Calculated properties

compound	symmetry	case	theory	remark	result	lab value
tetragonal HfSnSi2O8	I-4m2	+3% biaxial strain in the (110) plane, other dimensions held	MACE-MPA-0 (machine-learned potential)	-	energy relative to the unstrained cell 28.70 meV/atom; mean in-plane stress, positive in tension 13.11 GPa	-
monoclinic Li2MnFeO4	P2	+0.75% uniaxial strain along [010]	DFT-PBEsol	-	volume 8.7 Å³/atom	-
alpha-Si3N4	P31c	-0.5% biaxial strain in the (11-20) plane	GFN1-xTB (tight binding)	-	energy relative to the unstrained cell 0.591 meV/atom; mean in-plane stress, positive in tension -1.710 GPa	-
hexagonal gallium phosphide	P-6m2	-	r2SCAN+rVV10	-	volume 23.2 Å³/atom	GaP (F-43m): volume 20.24 Å³/atom (diffraction)
monoclinic CuInI4	P2/m	at 1.5 GPa	PBE+D3(BJ)	-	volume 30.6 Å³/atom	-
orthorhombic Eu2AgSi3	Fddd	-	PBE+U	-	lattice constant a 8.449 Å; lattice constant b 14.66 Å; lattice constant c 18.06 Å	a = 8.42, c = 17.864 Å (on the paper's own axes)
monoclinic Sn2SSe	P21/c	-	rev-vdW-DF2	doubtful	computed band gap 0.78 eV	-
orthorhombic Hf3ZrO8	Amm2	-0.8% biaxial strain in the (100) plane	DFT (r2SCAN)	-	computed smallest direct gap 5.025 eV	-
MgCdSSe	P3m1	-0.8% biaxial strain in the (10-10) plane	DFT (r2SCAN)	without LO-TO splitting	highest zone-center phonon frequency 310 cm-1	-
monoclinic Sc2TaNbO8	P2	-	MACE-MPA-0 (machine-learned potential)	-	bulk modulus 162 GPa	-
Ge5SiN8	I-4	-	PBE+D3(BJ)	-	mean electron effective mass 0.25 m_e	-
monoclinic Li3Cu2SbO6	C2/m	-	DFT (LDA)	-	density 5.427 g/cm³; mean distance to the nearest neighbour 1.987 Å; lattice constant a 5.434 Å; lattice constant b 8.627 Å; lattice constant c 5.279 Å; β of the conventional cell 115.3 °	a = 5.482, b = 8.721, c = 5.392 Å (powder XRD, on the paper's own axes)
hexagonal CuCd4As3	P-6m2	at 6 GPa	rev-vdW-DF2	-	density of states within about 0.2 eV of the Fermi level 0.349 states/eV per atom	-
orthorhombic HfZr2GeO8	Amm2	-	DFT-PBEsol	doubtful	hole mass (harmonic mean over directions) 1.569 m_e	-
orthorhombic CSi2	Imma	-	PBE+SOC	-	density of states within about 0.2 eV of the Fermi level 0.162 states/eV per atom	-
tetragonal ZnHgI4	P-4m2	-1.2% biaxial strain in the (001) plane	PBE+D3(BJ)	-	computed smallest direct gap 1.560 eV	-
hexagonal SbVP2I2	P-6m2	-	PBE+D3(BJ)	-	volume 24.9 Å³/atom	-
monoclinic NbMoGe2Si2	Pm	+1.5% biaxial strain in the (001) plane	DFT (r2SCAN)	-	volume 15.9 Å³/atom	-
La4FeCuO8	Cmmm	-0.8% biaxial strain in the (010) plane	DFT-PBEsol	-	density of states within about 0.4 eV of the Fermi level 0.112 states/eV per atom; spin polarisation near the Fermi level -20.98 %; largest spin moment on one atom 2.659 μB; energy relative to the unstrained cell 1.960 meV/atom; mean in-plane stress, positive in tension -2.605 GPa	-
hexagonal TlScS2	P63/mmc	+1% biaxial strain in the (0001) plane	RPBE	-	volume 24.9 Å³/atom	-
cubic Cs2InAlH6	Fm-3m	-	hybrid DFT (HSE06)	-	computed smallest direct gap 1.819 eV	-
cubic double perovskite BYNO	-	+0.75% uniaxial strain along [111]	DFT-PBE	-	volume 15.4 Å³/atom	unstrained Ba2YNbO6 (Fm-3m): volume 14.99 Å³/atom (diffraction)
trigonal mercury telluride	P3221	-	DFT (LDA)	-	mean electron effective mass 0.29 m_e	HgTe (zincblende, F-43m): electron mass 0.03 m_e (300 K, density-of-states)
Li2DyIn	Fm-3m	-	DFT-PBE	-	volume 21.2 Å³/atom	-